Calculated properties

We ran PBEsol on ordered MgHf0.5Zr0.5O3 (P4/mmm, No. 123) and found that its theoretical density is 5.161 g cm⁻³, its average nearest-neighbour interatomic distance is 2.187 Å, its lattice parameter a is 4.054 Å, its unit cell dimension c is 8.112 Å and its average distance from the Mg site to its 12 nearest neighbors is 2.867 Å.
When silver metagermanate (Cmc2_1, No. 36) is calculated with PBEsol, the theoretical density is 6.662 g cm⁻³, the average nearest-neighbour interatomic distance is 1.923 Å, the lattice parameter a is 9.658 Å, the cell parameter along the b axis is 6.727 Å, the unit cell dimension c is 5.162 Å and the average distance from the Ag site to its 5 nearest neighbors is 2.476 Å.
When Bi4O3Se3 (C2, No. 5) is calculated with PBE+D3(BJ), the theoretical density is 8.210 g cm⁻³, the average nearest-neighbour interatomic distance is 2.392 Å, the lattice parameter a is 12.13 Å, the cell parameter along the b axis is 3.887 Å, the unit cell dimension c is 11.31 Å and the lattice angle β of the conventional cell is 121.8 degrees.
When Pb3Hg3STe5 (Pmmm, No. 47) is calculated with r²SCAN, the theoretical density is 8.624 g cm⁻³ and the average distance from the Hg site to its 6 nearest neighbors is 3.124 Å.
When zinc sulfide (P6_3/mmc, No. 194) is calculated with PBEsol, the theoretical density is 5.069 g cm⁻³, the average nearest-neighbour interatomic distance is 2.518 Å, the lattice parameter a is 3.561 Å, the unit cell dimension c is 5.812 Å and the minimum pair distance r_min around Zn sites is 2.518 Å. In the lab, ZnS (wurtzite, P63mc) shows a density of 4 g/cm³ (293 to 298 K).
When AuGa2 (Fm-3m, No. 225) is calculated with PBEsol, the theoretical density is 9.930 g cm⁻³, the average nearest-neighbour interatomic distance is 2.634 Å, the lattice parameter a is 6.082 Å and the average distance from the Ga site to its 4 nearest neighbors is 2.634 Å. Experimentally, it has a = 6.055 Å (4.2 K).
We ran PBEsol on ScBiO3 (R32, No. 155) and found that its theoretical density is 7.247 g cm⁻³, its average nearest-neighbour interatomic distance is 2.159 Å, its lattice parameter a is 5.704 Å, its unit cell dimension c is 14.73 Å and its average distance from the Bi site to its 6 nearest neighbors is 2.388 Å.
We ran PBE+D3(BJ) on ordered NbMoS1.5Se2.5 (P3m1, No. 156) and found that its theoretical density is 6.188 g cm⁻³, its average nearest-neighbour interatomic distance is 2.496 Å, its lattice parameter a is 3.300 Å, its unit cell dimension c is 24.73 Å and its average distance from the Nb site to its 6 nearest neighbors is 2.543 Å.
We ran PBEsol on GeTaP2Cl (Ima2, No. 46) and found that its theoretical density is 5.606 g cm⁻³, its average nearest-neighbour interatomic distance is 2.373 Å, its lattice parameter a is 9.857 Å, its cell parameter along the b axis is 6.411 Å, its unit cell dimension c is 6.581 Å and its average distance from the Ge site to its 3 nearest neighbors is 2.613 Å.
When Ga3B3N5Sb (P3m1, No. 156) is calculated with rev-vdW-DF2, the theoretical density is 4.751 g cm⁻³, the average nearest-neighbour interatomic distance is 1.852 Å, the lattice parameter a is 2.931 Å, the unit cell dimension c is 20.36 Å and the average distance from the Sb site to its 3 nearest neighbors is 2.375 Å.
We ran PBEsol on ThCr2Si2-type LaCo2P2 (I4/mmm, No. 139) and found that its theoretical density is 6.884 g cm⁻³, its average nearest-neighbour interatomic distance is 2.371 Å, its lattice parameter a is 3.726 Å, its unit cell dimension c is 11.07 Å and its average distance from the Co site to its 4 nearest neighbors is 2.191 Å. Experimentally, it has a = 3.814, c = 11.041 Å (tetragonal layered ThCr2Si2-type, powder, diffraction).
When Sr2HfSnO6 (P4/m) is calculated with PBE, the theoretical density is 6.812 g cm⁻³, the average nearest-neighbour interatomic distance is 2.193 Å, the lattice parameter a is 5.762 Å, the unit cell dimension c is 4.174 Å and the average distance from the Sn site to its 6 nearest neighbors is 2.080 Å.
When Sn5C4Ge (Imm2) is calculated with r²SCAN, the theoretical density is 6.534 g cm⁻³, the average nearest-neighbour interatomic distance is 2.238 Å, the lattice parameter a is 3.695 Å, the cell parameter along the b axis is 18.72 Å, the unit cell dimension c is 5.249 Å and the mean first-shell distance at the Sn site is 2.222 Å.
When ZrGe2Si3N8 (C2) is calculated with PBEsol, the theoretical density is 4.683 g cm⁻³, the average nearest-neighbour interatomic distance is 1.771 Å, the lattice parameter a is 9.540 Å, the cell parameter along the b axis is 6.676 Å, the unit cell dimension c is 6.518 Å and the lattice angle β of the conventional cell is 132.3 degrees.
We ran r²SCAN on Ru3RhAl4 (P4/mmm, No. 123) (ordered P4/mmm structure with 33% unlike-atom pairs) and found that its theoretical density is 8.063 g cm⁻³ and its average nearest-neighbour interatomic distance is 2.578 Å.
We ran PBEsol on Nb4Ag (I4/mmm, No. 139) and found that its theoretical density is 9.144 g cm⁻³, its average nearest-neighbour interatomic distance is 2.826 Å, its lattice parameter a is 3.337 Å, its unit cell dimension c is 15.64 Å and its average distance from the Nb site to its 14 nearest neighbors is 3.017 Å.
When RePt3SSe7 (P3m1, No. 156) is calculated with rev-vdW-DF2, the theoretical density is 9.130 g cm⁻³, the average nearest-neighbour interatomic distance is 2.506 Å, the lattice parameter a is 3.721 Å, the unit cell dimension c is 20.58 Å and the average distance from the Re site to its 6 nearest neighbors is 2.495 Å.
When Ga3P2As (P3m1, No. 156) is calculated with PBE, the theoretical density is 4.401 g cm⁻³, the average nearest-neighbour interatomic distance is 2.397 Å, the lattice parameter a is 3.950 Å, the unit cell dimension c is 9.664 Å and the average distance from the Ga site to its 4 nearest neighbors is 2.418 Å.
We ran PBEsol on cubic cesium lead fluoride (+0.5% [001] uniaxial strain) and found that its theoretical density is 5.930 g cm⁻³, its average nearest-neighbour interatomic distance is 2.601 Å, its shortest bond length from Pb to its first coordination sphere is 2.400 Å, its distance from Pb to its farthest first-shell neighbor is 2.414 Å and its ⟨ε_⊥⟩ is -0.087 %. When unstrained CsPbF3 (Pm-3m) is measured, the density is 6 g/cm³.
We ran PBE on In5GaN6 (Cm, No. 8) and found that its theoretical density is 6.587 g cm⁻³, its average nearest-neighbour interatomic distance is 2.092 Å, its lattice parameter a is 6.077 Å, its cell parameter along the b axis is 10.54 Å, its unit cell dimension c is 6.076 Å and its lattice angle β of the conventional cell is 109.4 degrees.
We ran PBEsol on BaSr2Zr3O9 (P-3m1, No. 164) and found that its theoretical density is 5.666 g cm⁻³, its average nearest-neighbour interatomic distance is 2.232 Å, its lattice parameter a is 5.866 Å, its unit cell dimension c is 7.182 Å and its average distance from the Zr site to its 6 nearest neighbors is 2.074 Å.
We ran r2SCAN+D3(BJ) on TaZrS4 (P2/m, No. 10) and found that its theoretical density is 5.323 g cm⁻³, its average nearest-neighbour interatomic distance is 2.484 Å, its lattice parameter a is 5.873 Å, its cell parameter along the b axis is 3.492 Å, its unit cell dimension c is 6.091 Å and its lattice angle β of the conventional cell is 90.38 degrees.
When ordered Nb0.5Ta0.5 (Pm-3m, No. 221) is calculated with PBE, the theoretical density is 12.48 g cm⁻³, the average nearest-neighbour interatomic distance is 2.871 Å, the lattice parameter a is 3.316 Å and the average distance from the Ta site to its 8 nearest neighbors is 2.871 Å.
When SnTiSSe3 (P3m1, No. 156) is calculated with r2SCAN+D3(BJ), the theoretical density is 5.161 g cm⁻³, the average nearest-neighbour interatomic distance is 2.588 Å, the lattice parameter a is 3.654 Å, the unit cell dimension c is 12.12 Å and the average distance from the Ti site to its 6 nearest neighbors is 2.574 Å.